DFT results

L12 VCo3, aluminum at the vanadium position, site fraction 1/8
functional: r2SCAN+rVV10
density of states within about 0.4 eV of the Fermi level: 0.853 states/eV per atom

BeZn4S5 (I-4m2), (100) surface, 5.6 Å slab
functional: DFT (PBEsol)
surface energy: 0.6 J/m²

Au2Zn3Sn2 (P63/mmc), gallium at the gold position (11-fold site), site fraction 1/12
functional: r2SCAN meta-GGA
density of states within about 0.4 eV of the Fermi level: 0.310 states/eV per atom

ilmenite-type zinc tin trioxide, (10-11) surface, 4.4 Å slab
functional: HSE06 hybrid DFT
theoretical smallest direct gap: 3.333 eV
observed: bulk ZnSnO3 (R-3): band gap 3.7 eV (powder, optical absorption)

MgMnRhPt, (110) film, about 9 Å thick, with Cd for the outermost Mg
functional: HISS
density of states within about 0.2 eV of the Fermi level: 0.233 states/eV per atom
spin polarisation near the Fermi level: -32.88 %
largest spin moment on one atom: 4.451 μB

CsSrSb (P4/nmm)
functional: AK13
remark: doubtful
electron effective mass: 1.42 electron masses

Y2Sc4InN7 (R-3m), neutral Sc vacancy (site 2 of 2), 42-atom cell
functional: r2SCAN meta-GGA
remark: doubtful: the moment doesn't fit the electron count, so bands are partly filled on this k-mesh
net spin moment of the cell: 1.625 μB
largest spin moment on one atom: 0.241 μB

wolframite-type InVO4 (P2/c), Ti substituting for In, 1 in 4
functional: r2SCAN+D3(BJ)
net spin moment of the cell: 1 μB
largest spin moment on one atom: 0.675 μB

Hf4ZnN3 (P63/mmc), cobalt at the zinc position, site fraction 1/6
functional: BEEF-vdW
density of states within about 0.4 eV of the Fermi level: 0.381 states/eV per atom

V5Mo2, (100) film, about 9 Å thick ({332} on the underlying cubic axes), with Nb for the outermost V
functional: DFT (PBEsol)
density of states within about 0.2 eV of the Fermi level: 0.943 states/eV per atom

Zr3Ir4 (R-3), platinum at the iridium position (14-fold site), site fraction 1/16
functional: HSE06 hybrid DFT
density of states within about 0.4 eV of the Fermi level: 0.433 states/eV per atom

TiTaO4 (P21/c)
functional: DFT (PBEsol)
volume: 11 Å³ per atom

silicon(IV) oxide (SiO2) (Cmc21), fluorine at the oxygen position (site 2 of 5), site fraction 1/16
functional: r2SCAN+D3(BJ)-ATM
theoretical widest gap near the Fermi level: 4.661 eV
theoretical gap between filled and empty levels: 0.710 eV
observed: undoped SiO2 (phase not stated): band gap 8.8 eV

Pd2Ni6N (Fm-3m), (111) surface, 12.7 Å film
functional: HSE06 hybrid DFT
work function: 5.2 eV

B20 CoSi (P213), Mn substituting for Si, 1 in 16
functional: vdW-DF2
remark: doubtful: the moment doesn't fit the electron count, so bands are partly filled on this k-mesh
theoretical gap between filled and empty levels: 0.000 eV

MgZrRhIn (F-43m)
functional: PET-MAD-S 1.6 (machine-learned potential)
bulk modulus: 116 GPa

WIr8 (I4/mmm), (001) surface, 3.8 Å slab
functional: vdW-DF3-opt1
remark: doubtful
density of states within about 0.2 eV of the Fermi level: 1.685 states/eV per atom

V4Co4Si3Ge (P-43m)
functional: SevenNet-l3i5 (machine-learned potential)
shear modulus (Hill average): 38.75 GPa
Young's modulus (Hill average): 109.5 GPa
highest zone-centre vibration of the computed cell: 361.8 cm⁻¹
energy of mixing from VCoSi and VCoGe in the F-43m structure: -1.669 meV/atom
Poisson's ratio (Hill average): 0.412
longitudinal speed of sound in a polycrystal: 6.553 km/s

zinc metasilicate (ZnSiO3) (Ibam), tin at the silicon position, site fraction 1/12
functional: HISS
theoretical widest gap near the Fermi level: 5.883 eV
theoretical gap between filled and empty levels: 5.883 eV

Lu2SnCl2 (P-3m1)
functional: optB88-vdW
bulk modulus: 30 GPa

CdSnAsP (I212121)
functional: rev-vdW-DF2
volume: 27 Å³ per atom

IrRh2Pt (R-3m), (11-20) surface, 5.4 Å slab
functional: vdW-DF-cx
remark: doubtful: it includes the strain energy of another functional's geometry
surface energy: 3.3 J/m²

PbSn4S5 (I4)
functional: HISS
theoretical widest gap near the Fermi level: 0.607 eV
theoretical gap between filled and empty levels: 0.607 eV

InAl3As2Sb2 (P3m1), (11-20) surface, 4.2 Å slab
functional: r2SCAN meta-GGA
surface energy: 0.4 J/m²